Formula & Space group & Case & Theory & Calculated lowest direct band-gap energy E_dir [eV] & observed \\
\hline
Al₄GaInN₆ & P3m1 & (112̄0) biaxial strain, ε = +0.8% & HSE06@PBE & 2.497 & - \\
wurtzite cadmium(II) sulfide & - & (0001) biaxial strain, ε = +2% & PW91 & 1.000 & unstrained CdS (P63mc): band gap = 2.4 eV (bulk) \\
AlGaCu₂O₄ & P3̄m1 & - & GW (G0W0 from PBE) & 3.040 & - \\
LiNaAsPN₄ & I4̄ & - & GW (G0W0 from PBE) & 6.207 & - \\
AlIn₂AsSb₂ & P3m1 & at 4 GPa & PBE0 & 0.947 & - \\
alpha-selenium(I) bromide & - & at 6 GPa & r2SCAN & 1.292 & - \\
Ti₃SrBa₂O₉ & Cmmm & - & GLLB-SC & 3.851 & - \\
zinc-blende magnesium monosulfide & - & - & r2SCAN & 4.181 & - \\
AlBAs₂ & P3m1 & - & HSE03 & 0.733 & - \\
Hf2SSe3 & P3m1 & - & B3LYP & 2.376 & Hf2SSe3 (alloy, P-3m1): band gap = 1.35 eV (300 K, optical absorption edge) \\
SnSiS₂Se₂ & - & two-dimensional (2D) nanosheet, biaxial strain ε_∥ = +6% & r2SCAN & 0.942 & - \\
AlGa₂N₃ & P3m1 & under uniaxial strain of +3% in the [112̄0] direction, other dimensions fixed & GW (G0W0 from PBEsol) & 3.511 & AlGa2N3 (alloy, P63mc): band gap = 4.09 eV (film, photoluminescence peak) \\
VTa₃O₁₀ & Amm2 & (001) biaxial strain, ε = +1.6% & HSEsol & 3.330 & - \\
SnGeS₂Se₂ & - & two-dimensional (2D) nanosheet, uniaxially strained by +1% along a shortest lattice vector & HSE06@PBE & 1.105 & - \\
rock-salt RbBr & Fm-3m & -2% uniaxial strain along [001] & r2SCAN+D3(BJ) & 4.982 & unstrained RbBr (Fm-3m): band gap = 7.7 eV (single crystal) \\
TiSiO4 & P63mc & +0.5% biaxial strain in the (0001) plane & PBE & 3.881 & - \\
LaTaO₄ (lanthanum orthotantalate) & P4̄m2 & - & GW (G0W0 from PBE) & 3.838 & - \\
Al2PAs & R3m & +1.5% uniaxial strain along [11-20], other dimensions held & HSE06@PBE & 2.726 & - \\
GaP (gallium monophosphide) & - & two-dimensional (2D) nanosheet & HSE06 & 3.075 & - \\
wurtzite MgTe & P63mc & +2.4% biaxial strain in the (11-20) plane, other dimensions held & HSE06@PBE & 2.844 & unstrained MgTe (β, wurtzite, P63mc): band gap = 3.49 eV (direct) \\
LiNbO3-type zinc metagermanate & - & (0001) biaxial strain, ε = +2% & HSE06@PBE & 3.228 & - \\
GaAlO₃ & R3c & - & HSE06@PBE & 5.743 & GaAlO3 (alloy, R-3c): band gap = 6.45 eV (film, XPS energy-loss onset) \\
AlGa₃InY₃N₈ & Pm & - & r2SCAN & 1.961 & - \\
Hf₂CaSrO₆ & Imm2 & - & GW (G0W0 from PBE) & 5.898 & - \\